Simulation summary

| compound | space group | case | method | result | measured |
|---|---|---|---|---|---|
| hexagonal Sc5Cd4 | P6_3/mcm | - | DFT-r2SCAN | formation energy -0.23 eV per atom | - |
| orthorhombic Ce2Ni2Zn (011) surface | Immm | - | DFT-r2SCAN | surface energy per unit area 0.91 J/m2 | - |
| stannite Cu2ZnGeS4 | I-42m | - | r2SCAN+rVV10 | atomic volume 18.3 Å^3/atom | - |
| La2HfSe5 | Pnma | - | HSE06 with spin-orbit coupling where it matters, at 300 K | density of states effective mass of holes calculated with the HSE06 hybrid functional 0.45 m_0 | - |
| triclinic Rh3Ge2Si | P1 | - | RPBE | RPBE adsorption energy difference E_ads(H) − E_ads(O) -0.35 eV | - |
| rhombohedral In2Ta2NbSe6 | R32 | - | r2SCAN+rVV10 | crystal density 7.46 g cm⁻³; energy relative to the most stable decomposition products 9 meV atom⁻¹; atomisation energy per atom 4.91 eV per atom; total DOS at the Fermi energy 0.30 per eV per atom | - |
| triclinic ScMoO4 | P-1 | - | an optimally tuned hybrid with spin-orbit coupling | calculated band gap Eg 1.99 eV | - |
| cubic Co2HfGa (111) surface | Fm-3m | - | DFT-r2SCAN | surface energy per unit area 2.56 J/m2 | - |
| La2Rh3Ga9 | C2/c | - | DFT-r2SCAN | atomic volume 17.5 Å^3/atom | - |
| monoclinic GeSiTe3 | P2_1/c | carriers: holes | DFT-HSE06 | smallest eigenvalue of the HSE06 hole effective mass tensor 0.65 m_0; largest eigenvalue of the HSE06 hole effective mass tensor 3.21 m_0; assured hole density-of-states effective mass (HSE06) 2.70 m_0; valence band complexity factor Nv*K* from HSE06 3.9; assured hole Fermi surface complexity factor (HSE06) 3.5; min[E_VB1(k) − E_VB2(k)] for the top two valence bands near the VBM (HSE06) 0.05 eV | - |
| orthorhombic ZrNbNi6 | Pmm2 | - | DFT-r2SCAN | magnetic moment 0.00 μB/atom | - |
| trigonal SrBi2O6 | P-31m | - | DFT-HSE06 | calculated smallest direct band-gap energy Eg,dir 2.94 eV; calculated band gap including spin-orbit coupling 2.83 eV | optical gap = 2.0 eV (diffuse reflectance) |
| ZrMn6AlSn5 | P-6m2 | - | DFT-r2SCAN | formation energy -0.17 eV per atom | - |
| rhombohedral ZnInPSe | R3m | - | r2SCAN+rVV10 | formation energy -0.57 eV per atom | - |
| orthorhombic copper diselenide | - | - | DFT-r2SCAN | formation energy -0.13 eV per atom | formation enthalpy = -43.1 kJ/mol (powder, 298.15 K, calorimetry) |
| HgFe2O4 | Fd-3m | - | r2SCAN+U+rVV10 | magnetic moment 0.00 μB/atom | - |